Simulation summary

Tl2Ga2SeTe3 (Cmmm)
functional: PET-OMAD-S (machine-learned potential)
volume: 29 Å³/atom

PtRu (P-6m2), at 8 GPa
functional: PBEsol
density of states within about 0.2 eV of the Fermi level: 1.307 states/eV per atom
mean Fermi velocity: 3.777 10⁵ m/s

Tl2WCl6 (Fm-3m), on the lattice of Cs2WCl6
functional: r2SCAN
calculated band gap: 0.0 eV

AlAs2Ga2P (I-4m2), -0.75% uniaxial strain parallel to [100]
functional: PBEsol
volume: 22 Å³/atom

GaS, sheet, +2.4% biaxial strain in its plane
functional: PBE
electron affinity: 4.4 eV

Fe2LiNaP2 (P4mm), -0.5% isotropic strain within the (001) plane
functional: PBE
density of states within about 0.2 eV of the Fermi level: 0.452 states/eV per atom

zinc-blende TeZn, +1.6% isotropic strain within the (001) plane
functional: PBEsol
lowest optical phonon at the zone centre (negative if imaginary): 180.8 cm⁻¹

CdO, 2D sheet
functional: revPBE
electron affinity: 3.6 eV

Li2NbO6Ta (R3), +2.25% isotropic strain within the (0001) plane
functional: PBE
lattice constant a: 5.305 Å
lattice constant c: 13.80 Å
density: 5.684 g/cm³
mean distance to the nearest neighbour: 1.960 Å
shortest distance from O to its first shell of neighbours: 1.905 Å
longest distance from O to its first shell of neighbours: 2.324 Å

B2NP (Cmm2)
functional: GW (G0W0 from PBE)
calculated band gap: 1.5 eV

AgCo2 (I4/mcm), in the Co2Cu lattice
functional: PBEsol
density of states within about 0.2 eV of the Fermi level: 0.972 states/eV per atom
spin polarisation near the Fermi level: -69.40 %
largest spin moment on one atom: 1.589 μB

GeSc2Te4 (Cccm)
functional: PBEsol
remark: doubtful: it includes the strain energy of another functional's geometry
energy relative to the I-4m2 order: 13.14 meV/atom

CuNi (C2/m)
functional: LDA
volume: 10 Å³/atom

IrNbS (Pmn21)
functional: PBEsol
remark: doubtful: it includes the strain energy of another functional's geometry
formation energy: -0.5 eV/atom

Si2W (Fm-3m)
functional: PBEsol
volume: 17 Å³/atom
measured: Si2W (I4/mmm): volume 13.48 Å³/atom (diffraction)

Al3O6Sc (P-3m1), at 12 GPa
functional: HSE06
calculated smallest direct gap: 6.342 eV